PbGePAs (space group R3m, #160); PBE0; computed lowest direct bandgap: 1.713 eV
TaWMo2Se8 (space group Pmm2, #25); GFN1-xTB (tight binding); near-Fermi-level density of states (DOS, window half-width ≈ 0.4 eV): 0.302 states/eV per atom; modulus of rigidity (Hill average): 28.43 GPa; VRH Young's modulus: 71.95 GPa
In5AsSb4 (space group R3m, #160); PET-OMAD-S (machine-learned potential); formation energy: -0.09 eV per atom
magnesia, (111) biaxial strain, ε = +0.8%; GGA-PBE; volume per atom: 9.7 Å^3/atom; vs experiment: unstrained MgO (Fm-3m): volume 9.35 Å³/atom (300 K, diffraction)
ZrWC2 (space group P4/mmm, #123); GGA-PBEsol; formation energy: -0.38 eV per atom
MnFeB2 (space group Pmc21); GGA-PBE (remark: doubtful: it includes the strain energy of another functional's geometry); formation energy: -0.46 eV per atom
IrCo2Ni (space group P4/mmm); GGA-PBE; lattice constant a: 2.597 angstrom; lattice constant c: 7.089 angstrom; density ρ: 12.81 g/cc; mean nearest-neighbour distance: 2.523 angstrom; minimum first-shell coordination distance d_min of Ir: 2.597 angstrom; distance from Ir to its farthest first-shell neighbor: 2.607 angstrom
CuFeC2O6 (space group R-3), -0.75% biaxial strain in the (0001) plane; GGA-PBE; highest spin moment of any atom: 3.810 Bohr magnetons; strain energy: 1.012 meV atom⁻¹; mean in-plane stress σ∥ (positive = tensile): -1.878 GPa